According to MACE-MPA-0+D3(BJ) (machine-learned potential), AuScF4 (Cmmm) has a mean atomic volume of 17.3 Å3/atom.
According to MACE-MPA-0 (machine-learned potential), Nb2CrSi6 (C222) has a mean atomic volume of 13.9 Å3/atom.
At the RPBE level, C14 Laves phase TiFe2 (ε_biax = -0.8% in the (0001) plane) (remark: doubtful) shows a mean atomic volume of 13.1 Å3/atom. Measurements on unstrained TiFe2 (P63/mmc) find a volume of 13.00 Å³/atom (diffraction).
According to r2SCAN, RbKSe3 (Cmc21) has a mean atomic volume of 32.6 Å3/atom.
At the PBE+U level, La5NiSb3O16 (P-1) shows a mean atomic volume of 13.9 Å3/atom.
According to PET-OMat-S (machine-learned potential), HfTi4N5 (I4/m) ([100] axis strained uniaxially by -0.8%) has a mean atomic volume of 10.1 Å3/atom.
At the PBEsol level, GeO2 (C2221) shows a mean atomic volume of 16.3 Å3/atom. When GeO2 (P42/mnm) is measured, the volume is 9.20 Å³/atom (diffraction).
At the PBEsol level, fcc Nb shows a mean atomic volume of 18.1 Å3/atom. In experiments on Nb (Im-3m), the volume is 18.07 Å³/atom (diffraction).
According to PBEsol, CsLiTa2O6 (Fm-3m) (at a pressure of 2.5 GPa) has a mean atomic volume of 12.8 Å3/atom.
According to MACE-MPA-0 (machine-learned potential), AuNi3In2 (P-6m2) has a mean atomic volume of 15.8 Å3/atom.
According to PET-OMAD-S (machine-learned potential), Hf2TiN3 (C2/m) has a mean atomic volume of 10.7 Å3/atom.
According to PET-OMat-S (machine-learned potential), AlYO3 (P3m1) (ε_biax = -1% in the (0001) plane) has a mean atomic volume of 12.6 Å3/atom. In experiments on unstrained AlYO3 (P63/mmc), the volume is 12.34 Å³/atom (diffraction).